Simulation summary

## BaPtTe [P-6m2, no. 187]
PET-OMat-S (machine-learned potential) results
remark: without LO-TO splitting
highest optical phonon frequency at Γ: 123 cm⁻¹

## Mn2NbTi [P4/mmm, no. 123]
DFT (PBEsol) results
remark: without LO-TO splitting
highest optical phonon frequency at Γ: 334 cm⁻¹

## LiO6RuY2 [P21/c, no. 14]
SevenNet-l3i5 (machine-learned potential) results
remark: not the ground state; without LO-TO splitting
highest optical phonon frequency at Γ: 650 cm⁻¹

## Hg2Se3TeZn2 [P3m1, no. 156], in the Cd2Hg2Se3Te lattice
SevenNet-l3i5 (machine-learned potential) results
remark: without LO-TO splitting
highest optical phonon frequency at Γ: 167 cm⁻¹

## BaGa2MgZn [I-4m2, no. 119], -1% uniaxial deformation along [110]
DFT (r2SCAN) results
remark: without LO-TO splitting
highest optical phonon frequency at Γ: 231 cm⁻¹

## SnCO2Cl [C2/m]
DFT (PBEsol) results
remark: without LO-TO splitting
highest optical phonon frequency at Γ: 1644 cm⁻¹

## C3NbSi2 [P3m1, no. 156]
PET-OMat-S (machine-learned potential) results
remark: without LO-TO splitting
highest optical phonon frequency at Γ: 825 cm⁻¹

## AuO2Sc [P63/mmc, no. 194], (0001) plane strained biaxially by -0.5%
DFT (PBEsol) results
remark: without LO-TO splitting
highest optical phonon frequency at Γ: 694 cm⁻¹

## magnesium titanate (MgTiO3) [Cmcm, no. 63]
MACE-MPA-0 (machine-learned potential) results
remark: without LO-TO splitting
highest optical phonon frequency at Γ: 704 cm⁻¹
expt.: MgTiO3 (R-3): highest zone-centre phonon = 714 cm⁻¹ (powder, 293 K, Raman spectroscopy)

## KLaIn2Br6 [R3], on the lattice of KYIn2Br6
DFT (r2SCAN) results
remark: without LO-TO splitting
highest optical phonon frequency at Γ: 160 cm⁻¹

## beta-MoNi4, (001) plane strained biaxially by +3%
SevenNet-0 (machine-learned potential) results
remark: without LO-TO splitting
highest optical phonon frequency at Γ: 240 cm⁻¹

## BiBr6CsNa2 [R3, no. 146], (0001) plane strained biaxially by +1.2%
DFT (PBEsol) results
remark: without LO-TO splitting
highest optical phonon frequency at Γ: 164 cm⁻¹

## AuCaCu2Y2 [I4mm, no. 107], in the CaY2Pt2Au lattice
DFT (PBEsol) results
remark: without LO-TO splitting
highest optical phonon frequency at Γ: 204 cm⁻¹

## AsHg2I2 [P-1, no. 2], at 4 GPa
PET-MAD-S 1.6+D3(BJ) (machine-learned potential) results
remark: without LO-TO splitting
highest optical phonon frequency at Γ: 258 cm⁻¹

## Mg2NiPd [Fm-3m], on the lattice of Mg2NiCu
DFT (LDA) results
remark: without LO-TO splitting
highest optical phonon frequency at Γ: 330 cm⁻¹

## η-Ti3N2 [R-3m], at 4.5 GPa
DFT (PBEsol) results
remark: without LO-TO splitting
highest optical phonon frequency at Γ: 576 cm⁻¹